Calculated properties

* orthorhombic AgPS₃ (Immm): revPBE0 computed smallest direct gap 3.241 eV, median energy of the optical transitions 8.851 eV
* trigonal TiSi₃VC₅ (P3m1): MACE-MPA-0 (machine-learned potential) bulk modulus 175 GPa
* tetragonal Y₅FeAg₄ intermetallic (P4/mmm): MACE-MPA-0 (machine-learned potential) (remark: without LO-TO splitting) highest zone-center phonon frequency 146 cm⁻¹
* WMoRu5Ag (Amm2): r2SCAN meta-GGA lattice constant a 4.383 Å, lattice constant b 5.536 Å, lattice constant c 9.481 Å, density 12.89 g/cm³, mean distance to the nearest neighbour 2.678 Å, shortest distance from Ru to its first shell of neighbours 2.643 Å
* monoclinic Bi₃GaS₃Te₃ (Pm), +2.4% biaxial strain in the (001) plane, other dimensions held: evGW0@r2SCAN computed band gap 1.21 eV
* rhombohedral magnesium aluminum oxide Mg₃Al₂O₆ (R3m): rigid-ion Morse (force field) elastic constant C44 34.81 GPa, Poisson's ratio (Hill average) 0.415, longitudinal speed of sound in a polycrystal 8.153 km/s, transverse speed of sound in a polycrystal 3.111 km/s, elastic Debye temperature 480.1 K
* monoclinic lanthanum bismuth oxide La₂Bi₄O₉ (C2): DFT (PBEsol) computed band gap 1.54 eV
* rutile magnesium difluoride (P4₂/mnm), +1% biaxial strain in the (110) plane: DD-r2SCANH computed smallest direct gap 13.53 eV [measured: unstrained MgF2 (P42/mnm): band gap 12.0 eV]
* monoclinic palladium copper fluoride PdCu₂F₅ (C2/m), on the lattice of PdAg2F5: r2SCAN meta-GGA (remark: doubtful: the average over energy may be far from the value at the Fermi level itself, and can even change the other way) density of states within about 0.2 eV of the Fermi level 0.469 states/eV per atom
* rhombohedral strontium hexafluoroplumbate(IV) (R-3), on the lattice of BaPbF6: r2SCAN meta-GGA elastic constant C11 30.74 GPa, elastic constant C12 31.65 GPa, elastic constant C13 6.27 GPa, elastic constant C33 67.35 GPa, elastic constant C44 2.90 GPa
* Y3Co2Pb3 (C2/m): DFT (PBEsol) density of states within about 0.2 eV of the Fermi level 0.701 states/eV per atom
* Cr3Ge (Pm-3n), -1.5% biaxial strain in the (111) plane: PET-OMAD-S (machine-learned potential) energy relative to the unstrained cell 7.210 meV/atom, mean in-plane stress, positive in tension -6.861 GPa
* WMoS₃Te, sheet, +0.8% biaxial strain in its plane: r2SCAN meta-GGA (remark: doubtful) ionization potential 5.98 eV
* LaCo (P63/mmc), +0.5% biaxial strain in the (0001) plane: PBEsol+SOC (remark: doubtful) net magnetic moment 0.26 μB per atom
* trigonal lithium hexafluorohafnate (P-31m): WC shear modulus (Hill average) 40.04 GPa, Young's modulus (Hill average) 98.88 GPa, elastic constant C11 104.5 GPa, elastic constant C12 29.93 GPa, elastic constant C13 44.20 GPa
* ScPd (Cmmm): r2SCAN meta-GGA density of states within about 0.4 eV of the Fermi level 0.639 states/eV per atom
* tetragonal Hf₄NbGa₃ intermetallic (I4/mmm): DFT (PBEsol) density of states within about 0.2 eV of the Fermi level 0.340 states/eV per atom
* tetragonal Nb₂TiMo intermetallic (P4/mmm): PET-OMat-S (machine-learned potential) lowest optical phonon at the zone centre (negative if imaginary) 111.8 cm⁻¹
* Fe3Ir2Ni5 (P3m1): v2-sregTM net magnetic moment 1.13 μB per atom
* triclinic C₂H₆N₁₀S₂ (P-1): DD-PBE0 computed band gap 4.40 eV
* orthorhombic cesium silver hafnium selenide Cs₂Ag₂HfSe₄ (C222): r2SCAN meta-GGA transverse speed of sound in a polycrystal 1.512 km/s, elastic Debye temperature 157.3 K
* Zr2SnSSe5 (Cm), -0.8% biaxial strain in the (001) plane: r2SCANh computed smallest direct gap 1.123 eV
* C14H16Cl2N2O6 (P-1), +2.4% biaxial strain in the (100) plane: rVV10 volume 9.7 Å³ per atom [measured: unstrained C14H16Cl2N2O6 (P-1): volume 9.91 Å³/atom (180 K, diffraction)]
* trigonal strontium silver zinc antimonide Sr₃Ag₂Zn₂Sb₄ (P-3m1): MACE-MPA-0 (machine-learned potential) elastic constant C44 20.65 GPa, Poisson's ratio (Hill average) 0.267, longitudinal speed of sound in a polycrystal 3.394 km/s, transverse speed of sound in a polycrystal 1.914 km/s, elastic Debye temperature 207.9 K
* tetragonal Ag₂ZnSiO₄ (I-4): r2SCAN meta-GGA formation energy -1.63 eV per atom
* GaAl4BP6 (Cm), +1% uniaxial strain along [010]: r2SCAN meta-GGA hole mass (harmonic mean over directions) 0.391 m_e, energy relative to the unstrained cell 0.855 meV/atom, uniaxial stress, positive in tension 1.455 GPa
* FeTeCl7 (P1), at 2 GPa: r2SCAN0 largest spin moment on one atom 4.065 μB
* tetragonal neptunium chromium germanide NpCr₂Ge₂ (I4/mmm): HSE06 hybrid DFT computed band gap 0.00 eV
* orthorhombic MoCo₅ intermetallic (Cmmm), +1.5% biaxial strain in the (100) plane: DFT (PBEsol) density of states within about 0.2 eV of the Fermi level 1.319 states/eV per atom, spin polarisation near the Fermi level -25.66 %, largest spin moment on one atom 1.125 μB, energy relative to the unstrained cell 4.557 meV/atom, mean in-plane stress, positive in tension 4.466 GPa
* trigonal InGa₅P₂Sb₄ (P3m1): DFT (PBEsol) volume 26.6 Å³ per atom
* tetragonal Gd₄BiSbS₄ (P4/mmm): MACE-MPA-0 (machine-learned potential) (remark: without LO-TO splitting) highest zone-center phonon frequency 306 cm⁻¹
* orthorhombic lanthanum niobium oxide La₃NbO₇ (Cmcm), +2.4% uniaxial strain along [010], other dimensions held: DFT (PBEsol) energy relative to the unstrained cell 3.970 meV/atom, uniaxial stress, positive in tension 3.917 GPa